DFT results

r2SCAN+U predicts that Mo16PdMg7O32 (I-42m, No. 121) has a magnetization M of 0.00 Bohr magnetons per atom.

r2SCAN+U gives alpha-NaFeO2 (R-3m) a magnetization M of 0.00 Bohr magnetons per atom. When it is measured, the saturation moment per atom is 1.25 μB (in a saturating field, pulsed-field magnetization to 25 T).